Formula; Symmetry; Case; Functional; Volume [Å³ per atom]; experimental value
GaInPAs; Pmm2, No. 25; -; DFT (PBEsol); 24; -
AlB₃N₄; C2/m, No. 12; +1% biaxial strain in the (001) plane; rVV10; 10; -
y-yttrium disilicate; -; -; r2SCAN+D3(BJ); 13; volume = 12.79 Å³/atom (diffraction)
In₄Se₃S; P3m1, No. 156; -; r2SCAN+D3(BJ); 29; -
AlBP2; P3m1; -; DFT (PBEsol); 16; -
Nb3MoN4; Pmm2; +1.5% uniaxial strain along [010]; PET-OMat-S (machine-learned potential); 11; -
LaTiAl4; P6/mmm; -; rev-vdW-DF2; 20; -
MoHfS4; Cmmm; -; PET-OMAD-S (machine-learned potential); 20; -
B1 zinc oxide; -; -; PBE+D3(BJ); 10; ZnO (P63mc): volume = 11.90 Å³/atom (293 K, diffraction)
theta-tantalum nitride; -; -; PET-OMAD-S (machine-learned potential); 11; volume = 10.78 Å³/atom (diffraction)
HfAl₂ZnO₆; P3̄m1, No. 164; -; MACE-MPA-0+D3(BJ) (machine-learned potential); 11; -
In₂GeHfO₇; Cm, No. 8; +3% biaxial strain in the (001) plane; MACE-MPA-0 (machine-learned potential); 15; -
SnAl₂BaO₆; P4/mmm, No. 123; -; SevenNet-l3i5 (machine-learned potential); 11; -
PbZn5STe5; P3m1; -; DFT (PBEsol); 29; -
Bi₈Te₉; R3̄m, No. 166; +2.25% biaxial strain in the (0001) plane; GFN1-xTB (tight binding); 31; unstrained Bi8Te9 (R-3m): volume = 34.02 Å³/atom (diffraction)
SnGe₉; Imm2, No. 44; -; GFN1-xTB (tight binding); 25; -
cubic iron(III) fluoride; Pm3̄m, No. 221; -; DFT (PBEsol); 14; FeF3 (R-3c): volume = 12.98 Å³/atom (diffraction)
Na2TaNbO6; R3; +2% biaxial strain in the (0001) plane; CHGNet 0.3.0 (machine-learned potential); 13; -
TiHfSi₄; F222, No. 22; -; DFT (PBE); 15; -
AgTe₃; Im3̄m, No. 229; -1.5% uniaxial strain along [111]; DFT (PBE); 29; unstrained AgTe3 (R3m): volume = 28.44 Å³/atom (diffraction)
Al2O3; R3m; -; rigid-ion Morse (force field); 9; Al2O3 (R-3c): volume = 8.47 Å³/atom (diffraction)
calcium fluoride; P4₂/mnm, No. 136; -; PW91; 16; CaF2 (Fm-3m): volume = 13.59 Å³/atom (diffraction)
AlSc₂N₃; Immm, No. 71; +3% biaxial strain in the (001) plane; DFT (PBEsol); 11; -
Zn₂STe; P3m1, No. 156; -; PET-MAD-S 1.6+D3(BJ) (machine-learned potential); 24; -